DFT results

## Ruddlesden-Popper Ba<sub>2</sub>ZrO<sub>4</sub> (space group I4/mmm)
rigid-ion Morse (force field) results
volume: 17.0 Å³ per atom
experiment: volume 17.16 Å³/atom (diffraction)

## orthorhombic BaH<sub>2</sub> (space group Pnma), +2.4% uniaxial strain parallel to [100]
CHGNet 0.3.0+D3(BJ) (machine-learned potential) results
volume: 18.2 Å³ per atom
experiment: unstrained BaH2 (Pnma): volume 18.54 Å³/atom (diffraction)